DFT results

At the r²SCAN+D3(BJ)-ATM level, the VCsI3(10-10) surface [No. 194] (6.9 Å film) (remark: not the ground state) shows an ionization potential of 3.82 eV.
According to r²SCAN+SOC, V_F^{0} (6-fold site) in HgCs2F5 [No. 123] (32-atom cell) has a DOS within ~0.4 eV of E_F of 0.400 states/eV per atom.
At the MACE-MPA-0 (machine-learned potential) level, As_Mg in layered hexagonal MoMgN2 (1 in 8) shows an energy of substitution of 4.81 eV.
According to HISS, the (100) surface of MoSi2-type Au2Al [I4/mmm] (11.7 Å film) (remark: doubtful: it includes the strain energy of another functional's geometry) has a specific surface energy of 1.33 J/m².
At the HSE06+D3(BJ) level, S_Se (site 3 of 5) in Ga7InTe3Se5 [No. 156] (1 in 15) shows a calculated maximum bandgap in the neighbourhood of the Fermi energy of 1.129 eV and a calculated energy gap between occupied and unoccupied states of 1.129 eV.
At the DFT-r2SCAN level, the PdNb2(100) surface [No. 69] (9.0 Å film) shows a DOS within ~0.2 eV of E_F of 1.074 states/eV per atom.
According to DFT-PBEsol, the Pd2ScLa(110) surface [No. 123] (4.8 Å film) has a specific surface energy of 0.93 J/m².
At the MACE-MPA-0 (machine-learned potential) level, AlNi5 [No. 189] shows a V/N of 11.2 Å^3/atom.
According to DFT-r2SCAN, SnSr2Sb2 [No. 36] has a V/N of 34.9 Å^3/atom.
According to DFT-r2SCAN, Cl_O (site 1 of 2) in Ti2TaO6 [No. 136] (1 in 24) has an energy of substitution of 4.02 eV.
According to DFT-r2SCAN, the anhydrous magnesium sulfate(100) surface [No. 141] (9.9 Å film) has an ionization potential of 8.19 eV.
At the v2-sregTM level, Ru2ZrSc [No. 225] (remark: doubtful: the average over energy may be far from the value at the Fermi level itself, and can even change the other way) shows a DOS within ~0.4 eV of E_F of 0.489 states/eV per atom.
At the DFT-HSE06 level, Pb_Ag (site 1 of 2) in Ag2GeS3 [No. 9] (1 in 12) shows a calculated maximum bandgap in the neighbourhood of the Fermi energy of 1.125 eV and a calculated energy gap between occupied and unoccupied states of 0.000 eV. In experiments on undoped Ag2GeS3 (Cmc21), the band gap is 2.04 eV (powder, UV-vis diffuse reflectance).
According to DFT-r2SCAN, the GaSc5Te4(110) surface [No. 87] (12.9 Å film) has a nearest-neighbor distance averaged over all atoms of 2.769 Å, a height difference between the highest and lowest nuclei in the film of 12.02 Å and a shortest nearest-neighbor distance of 2.588 Å.
At the MS-B86bl level, the L21 InCu2Nd(110) surface (4.7 Å film) shows a work function of 2.56 eV.
At the DFT-PBEsol level, Pb2Sn2Zn2Ba3 [No. 8] shows a V/N of 32.4 Å^3/atom.
According to DFT-HSE06, Ga_Sn (site 1 of 3) in ordered Sn0.1875Si0.3125Ge0.5 [No. 6] (1 in 6) has a calculated maximum bandgap in the neighbourhood of the Fermi energy of 0.260 eV and a calculated energy gap between occupied and unoccupied states of 0.000 eV.
At the DFT-HSE06 level, Pb_Sn (site 1 of 2) in Sn3In5 [No. 123] (16.7% Pb) shows a DOS within ~0.4 eV of E_F of 0.440 states/eV per atom.
According to PET-OMat-S (machine-learned potential), the Al5Sc4Mg(110) surface [No. 123] (6.7 Å film) has a specific surface energy of 1.09 J/m².
According to DFT-HSE06, the (11-20) surface of MgYbGa4 [P-6m2] (10.9 Å film) has a work function of 3.98 eV.
According to DFT-PBEsol, Zr2La2O5Te2 [No. 139] has an effective mass of electrons of 0.73 mₑ.
According to OFR2, the (110) surface of RhPd5 [P4/mmm] (7.7 Å film) (remark: doubtful: it includes the strain energy of another functional's geometry) has a specific surface energy of 1.96 J/m².
According to DFT-HSE06, V_N^{0} (next to 4 In and 2 Sc) in ordered Sc0.5In0.5N [No. 15] (32-atom cell) has a calculated maximum bandgap in the neighbourhood of the Fermi energy of 0.771 eV and a calculated energy gap between occupied and unoccupied states of 0.000 eV.
According to r²SCAN+D3(BJ)-ATM+SOC, Bi_Ca in CuCaO2 [No. 123] (1 in 8) has an energy of substitution of 5.05 eV.
At the HISS level, ordered Sc0.4In0.6N [No. 160] shows a calculated lowest direct bandgap of 2.408 eV and a harmonic mean of the directional hole effective masses of 0.623 mₑ.
At the DFT-PBEsol level, the In2CaGe2(11-20) surface [No. 164] (6.6 Å film) shows a work function of 4.30 eV.
At the DFT-HSE06 level, the Au2RhY(100) surface [No. 119] (8.3 Å film) shows an ionization potential of 3.69 eV.
According to DFT-PBEsol, PdTiZr [No. 107] has an elastic constant C13 of 128.7 GPa, an elastic constant C33 of 159.4 GPa, an elastic constant C44 of 74.69 GPa, an isotropic Poisson ratio (VRH) of 0.344, a longitudinal wave speed c_L in a polycrystal of 5.192 km/s and a speed of sound (shear waves, polycrystal) of 2.535 km/s.
At the MVS level, TaWMo2Ge4Si4 [Imm2] shows a DOS within ~0.4 eV of E_F of 0.250 states/eV per atom.
At the DFT-HSE06 level, CuLiK4AsSb [No. 8] shows a ΔH_mix relative to K4Cu2AsSb (Amm2) and K4Li2AsSb (Amm2) of -6.202 meV atom⁻¹.
According to PET-MAD-S 1.6 (machine-learned potential), Cs4H2FBr [No. 47] (remark: doubtful: the cell and its end members may not have kept one structure) has a ΔH_mix relative to Cs4H3Br (Pmmm) and Cs4F3Br (Pmmm) of -11.46 meV atom⁻¹.
At the DFT-PBEsol level, the (111) surface of Mg2Rh6C [Fm-3m] (9.0 Å film) shows a specific surface energy of 2.08 J/m².